Simulation summary

[GAM] LaSnN [P4/nmm]: near-Fermi-level density of states (DOS, window half-width ≈ 0.2 eV) = 0.836 states/eV per atom
[DFT (PBEsol)] cubic YZrIn4 [#216]: Poisson's ratio (Voigt–Reuss–Hill average) = 0.258, isotropic aggregate VP = 4.306 km/s, transverse sound velocity vt of the polycrystalline aggregate = 2.460 km/s, elastic Debye temperature θD = 286.6 K
[DFT-LDA] Rb2PdClF2Br [Amm2] (remark: doubtful): orientationally averaged effective hole mass (harmonic average) = 1.420 mₑ
[r2SCAN meta-GGA] rhombohedral MgInGaO4 [#160], under biaxial strain of -2% in the (0001) plane: ΔE vs. the undeformed cell = 9.206 meV atom⁻¹, average of the two in-plane principal stresses (tension taken as positive) = -6.406 GPa
[GFN1-xTB (tight binding)] hexagonal-diamond Ge, -1% uniaxial strain parallel to [1-100]: ΔE vs. the undeformed cell = 0.691 meV atom⁻¹, longitudinal stress in uniaxial tension (+) or compression (−) = -0.932 GPa
[DFT (PBEsol)] L12-ordered Au3Cu, under biaxial strain of -1% in the (110) plane: lowest ω_opt(Γ) (< 0 if imaginary) = 83.19 cm-1
[SOGGA] tetragonal YTi2InC [#123]: ΔHf = -0.48 eV/atom
[PET-OMat-S (machine-learned potential)] cubic MgCu4Al [#216], at the lattice parameters of MgCu4In: lowest ω_opt(Γ) (< 0 if imaginary) = 67.71 cm-1
[HSEsol] 2H-Ag, under biaxial strain of +1% in the (11-20) plane: near-Fermi-level density of states (DOS, window half-width ≈ 0.2 eV) = 0.251 states/eV per atom, Fermi-surface average of vF = 14.43 10⁵ m/s, ΔE vs. the undeformed cell = 1.428 meV atom⁻¹, average of the two in-plane principal stresses (tension taken as positive) = 1.152 GPa
[BLYP] cubic ordered MgS0.25Se0.75 [#221], -1.6% uniaxial strain parallel to [110]: ΔE vs. the undeformed cell = 1.887 meV atom⁻¹, longitudinal stress in uniaxial tension (+) or compression (−) = -1.753 GPa
[SOGGA] chalcopyrite CuInS2, under biaxial strain of +2% in the (001) plane (remark: without LO-TO splitting): maximum zone-center phonon frequency (no LO-TO splitting) = 315 cm-1 [experiment: unstrained CuInS2 (I-42d): highest zone-centre phonon = 328 cm⁻¹ (infrared spectroscopy)]
[LDA (VWN)] NbNiSi2 [P4/nmm]: near-Fermi-level density of states (DOS, window half-width ≈ 0.2 eV) = 0.728 states/eV per atom, largest local magnetic moment (spin contribution) = 0.000 μ_B
[r²SCAN+D3(BJ)+SOC] tetragonal ZrPt2 [#139]: ΔHf = -1.04 eV/atom
[DFT (PBEsol)] tetragonal YPt2NiB [#123] (remark: without LO-TO splitting): maximum zone-center phonon frequency (no LO-TO splitting) = 519 cm-1
[B1WC] NaLuO2 [P63/mmc], -1% uniaxial strain along [1-100]: computed Eg = 5.06 eV
[DFT-LDA] PbAs2O6 [P-31m]: volume per atom = 12.4 A^3/atom